Calculated properties

With PET-OMAD-S (machine-learned potential), we obtain for NbNi3 (Pmmn) (+1% uniaxial strain along [010]) a volume of 12.0 Å³ per atom. In the lab, unstrained NbNi3 (Pmmn) shows a volume of 12.32 Å³/atom (diffraction).
Calculations on C54 RuAl₂ ((001) plane strained biaxially by -3%) with PET-MAD-S 1.6 (machine-learned potential) yield a volume of 13.2 Å³ per atom.
Calculations on delafossite LaCuO2 (R-3m) (+1.2% biaxial strain in the (0001) plane) with rev-vdW-DF2 yield a volume of 18.7 Å³ per atom. As measured, unstrained LaCuO2 (R-3m) has a volume of 18.10 Å³/atom (diffraction).
With DFT-LDA, we obtain for tetragonal Hf3 Rh2 Ti1 (P4mm) a volume of 16.8 Å³ per atom.
Calculations on cubic Ru2 V1 Zn1 (Fm-3m) (10 GPa) with DFT (PBEsol) yield a volume of 12.6 Å³ per atom.
With r2SCAN meta-GGA, we obtain for trigonal Ge3 Pb4 Si1 (P3m1) ((10-10) plane strained biaxially by -2.25%) a volume of 30.4 Å³ per atom.
With AM05, we obtain for zinc-blende MgTe (+2% strain applied along the [110] axis) a volume of 34.7 Å³ per atom. When unstrained MgTe (P63mc) is measured, the volume is 33.00 Å³/atom (diffraction).
With MS0, we obtain for orthorhombic Ag1 In1 S2 (Pmn2₁) a volume of 25.3 Å³ per atom. Experimentally, Ag1 In1 S2 (R-3m) has a volume of 19.76 Å³/atom (diffraction).